formula; symmetry; case; measured; functional; remark; ω_max(Γ) [cm⁻¹]
2H-WSe2; P63/mmc; +3% biaxial strain in the (0001) plane, other dimensions held; unstrained WSe2 (P63/mmc): highest zone-centre phonon = 310 cm⁻¹ (resonant Raman scattering); PBE+D3(BJ); without LO-TO splitting; 296
YLuO3; R3c; -; -; DFT (PBEsol); without LO-TO splitting; 597
orthorhombic C1 Ge2 Pb1 Si2; Imm2, No. 44; -; -; DFT-LDA; without LO-TO splitting; 823
YScCoNi; Pmc21; -; -; SevenNet-0 (machine-learned potential); "doubtful: it relaxed to a cell whose proportions differ from the given one's by over 8%; without LO-TO splitting"; 222
cubic ordered Ta3Ge0.5Si0.5; Pm-3, No. 200; -; -; DFT (PBEsol); without LO-TO splitting; 251
cubic ordered PbSe0.25S0.75; Pm-3m, No. 221; +2.4% equibiaxial strain in (001), other strain components zero; -; PET-OMat-S (machine-learned potential); without LO-TO splitting; 103
Pb2HfZrO6; P4/mmm; -; -; MACE-MPA-0 (machine-learned potential); without LO-TO splitting; 740
Mg2HgSTe2; P3m1; -; -; DFT (PBEsol); without LO-TO splitting; 286
rhombohedral Hg1 Pb1 S1 Te1; R3m, No. 160; constrained to the CdPbSTe lattice; -; DFT-LDA; without LO-TO splitting; 187
PtNi4Si10; Immm; -; -; PET-OMat-S (machine-learned potential); without LO-TO splitting; 427
hexagonal Mo1 Se1 Te1; P-6m2, No. 187; -; -; SevenNet-0+D3(BJ) (machine-learned potential); without LO-TO splitting; 337
TlSbO2; P4mm; -; -; PBE+D3(BJ); without LO-TO splitting; 449